formula & symmetry & case & method & remark & result & experiment \\
\hline
CrN$_{5}$VW$_{3}$ & No. 160 & pressurized to 4.5 GPa & DFT (r2SCAN) & not the ground state & mean density of states in a window of roughly ±0.2 eV centred on E$_{F}$ 0.493 states/eV per atom; spin polarization ratio near the Fermi energy 33.53 %; highest spin moment of any atom 2.781 μB & - \\
ZrGe2 & P6222 & - & MS-B86bl & - & mean density of states in a window of roughly ±0.2 eV centred on E$_{F}$ 0.410 states/eV per atom & - \\
Au$_{3}$Cd & No. 139 & - & DFT (PBEsol) & - & mean density of states in a window of roughly ±0.2 eV centred on E$_{F}$ 0.290 states/eV per atom; average band velocity magnitude at E$_{F}$ 12.88 10⁵ m/s & - \\
MnFe2Pt2Ni5 & P4mm & -1.2% uniaxial strain along [001] & DFT (PBEsol) & - & mean density of states in a window of roughly ±0.2 eV centred on E$_{F}$ 1.298 states/eV per atom; spin polarization ratio near the Fermi energy -37.54 %; highest spin moment of any atom 3.254 μB; energy difference ΔE with respect to the unstrained lattice 0.705 meV atom⁻¹; uniaxial normal stress (compression negative) -1.271 GPa & - \\
TaOsAgO6 & P312 & - & DFT (PBEsol) & - & mean density of states in a window of roughly ±0.2 eV centred on E$_{F}$ 0.452 states/eV per atom; spin polarization ratio near the Fermi energy 29.87 %; highest spin moment of any atom 1.223 μB & - \\
AlC$_{3}$Nb$_{2}$Ti & No. 160 & - & DFT (PBEsol) & - & mean density of states in a window of roughly ±0.2 eV centred on E$_{F}$ 0.618 states/eV per atom & - \\
Mn$_{3}$Si & No. 223 & pressurized to 8 GPa & HISS & - & mean density of states in a window of roughly ±0.2 eV centred on E$_{F}$ 0.325 states/eV per atom; spin polarization ratio near the Fermi energy -8.65 %; highest spin moment of any atom 4.072 μB & Mn3Si (Fm-3m) at ambient pressure: ordered moment 0.19 μB (single crystal, for Mn, single-crystal neutron diffraction) \\
Mg$_{3}$Ni$_{4}$V & No. 166 & uniaxial [11-20] strain of -0.8% & DFT (PBEsol) & - & mean density of states in a window of roughly ±0.2 eV centred on E$_{F}$ 0.801 states/eV per atom; energy difference ΔE with respect to the unstrained lattice 0.367 meV atom⁻¹; uniaxial normal stress (compression negative) -1.088 GPa & - \\